Computed values

HSE06@PBE run on β-InSe [P63/mmc], +0.5% biaxial strain in the (0001) plane finished: calculated band gap = 0.89 eV [expt.: unstrained InSe (P63/mmc): band gap 1.34 eV (12 K, photoluminescence)]
r²SCAN+rVV10 run on indium sodium oxide (InNaO) [P4/mmm], +2.25% biaxial strain in the (110) plane finished: calculated band gap = 0.00 eV
GGA-PBEsol run on SnGe2Se3 [Cm], +1.5% shear strain between [001] and [010] finished: calculated band gap = 0.34 eV
DFT-LDA run on LaTeCl [P63mc] finished: calculated band gap = 2.08 eV
GGA-PBE run on CaGeCS [Pmm2] finished: calculated band gap = 0.26 eV
PBE0@PBE run on BaHgF4 [R-3m], at 8 GPa finished: calculated band gap = 5.33 eV
HSE06@PBE run on 2H-molybdenum ditelluride [P6_3/mmc], at 1.5 GPa finished: calculated band gap = 0.97 eV [expt.: MoTe2 (2H, P63/mmc) at ambient pressure: band gap 1.0 eV]
HSE06@PBE run on Pb2Cd3SiCl18, atomically thin sheet, on the lattice of Zn3Pb2SiCl18 finished: calculated band gap = 2.75 eV